| crystal | space group | system | method | result | expt. |
|---|---|---|---|---|---|
| In<sub>3</sub>Pd<sub>2</sub> | P-3m1 | - | PBE | density 8.932 g/cc; average nearest-neighbor distance 2.786 Å; a-axis length 4.616 Å; length of lattice vector c 5.615 Å; average of the 11 shortest interatomic distances from the Pd site 2.922 Å | a = 4.52, c = 5.49 Å (D5_13) |
| ZrGeSi<sub>2</sub>O<sub>8</sub> | Imm2 | - | r2SCAN | density 5.074 g/cc; average nearest-neighbor distance 1.804 Å; a-axis length 6.121 Å; cell parameter along the b axis 6.402 Å; length of lattice vector c 5.814 Å; average of the 6 shortest interatomic distances from the Zr site 2.042 Å | - |
| Zn<sub>2</sub>SSe | R-3m | - | r2SCAN | density 5.739 g/cc; average nearest-neighbor distance 2.578 Å; a-axis length 3.667 Å; length of lattice vector c 18.02 Å; average of the 6 shortest interatomic distances from the Zn site 2.596 Å | - |
| rutile WO<sub>2</sub> | P4<sub>2</sub>/mnm | - | PBE | density 10.57 g/cc; average nearest-neighbor distance 1.986 Å; a-axis length 5.008 Å; length of lattice vector c 2.705 Å; average of the 2 shortest interatomic distances from the W site 1.986 Å | WO2 (monoclinic, P21/c): density = 10.8 g/cm³ (298 K) |
| PbGe<sub>3</sub> | R3m | - | PBE | density 6.203 g/cc; average nearest-neighbor distance 2.573 Å; a-axis length 4.298 Å; length of lattice vector c 21.34 Å; average of the 4 shortest interatomic distances from the Pb site 2.723 Å | - |
| NbVHf<sub>2</sub>N<sub>4</sub> | P-6m2 | - | r2SCAN | density 10.92 g/cc; average nearest-neighbor distance 2.181 Å; a-axis length 3.000 Å; length of lattice vector c 10.86 Å; average of the 6 shortest interatomic distances from the V site 2.133 Å | - |
| CuLiCsF<sub>4</sub> | P4/mmm | - | PBE | density 3.968 g/cc; average nearest-neighbor distance 2.180 Å; a-axis length 4.089 Å; length of lattice vector c 6.993 Å; average of the 6 shortest interatomic distances from the Cu site 2.013 Å | - |
| GaSb | - | - | PBEsol | density 5.569 g/cc; average nearest-neighbor distance 2.647 Å; a-axis length 6.112 Å; average of the 4 shortest interatomic distances from the Sb site 2.647 Å | density = 5.619 g/cm³ (single crystal, 293 K), a = 6.095 Å (zincblende, 77 K) |
| Al<sub>3</sub>Zr<sub>3</sub>C<sub>5</sub> | P6<sub>3</sub>/mmc | - | r2SCAN | density 5.135 g/cc; average nearest-neighbor distance 2.143 Å; a-axis length 3.348 Å; length of lattice vector c 27.63 Å; average of the 6 shortest interatomic distances from the Zr site 2.392 Å | density = 5.02 g/cm³ (ceramic), a = 3.347, c = 27.642 Å (powder, X-ray diffraction) |
| Sn<sub>5</sub>Si | P-3m1 | - | PBEsol | density 5.342 g/cc; average nearest-neighbor distance 2.711 Å; a-axis length 4.504 Å; length of lattice vector c 22.00 Å; average of the 4 shortest interatomic distances from the Sn site 2.774 Å | - |
| InN | - | - | PBE | density 6.691 g/cc; average nearest-neighbor distance 2.179 Å; a-axis length 3.575 Å; length of lattice vector c 5.778 Å; average of the 4 shortest interatomic distances from the N site 2.182 Å | density = 6.88 g/cm³ (wurtzite, 300 K), a = 3.54, c = 5.705 Å (hexagonal) |
| B1 SrSe | - | -1.2% uniaxial deformation along [001] | PBEsol | density 4.696 g/cc; average nearest-neighbor distance 3.061 Å; shortest bond length from Sr to its first coordination sphere 3.061 Å; longest Sr–X distance (X = first-shell neighbor) 3.102 Å; mean strain normal to the load axis 0.148 % | unstrained SrSe (Fm-3m): density = 4.54 g/cm³ |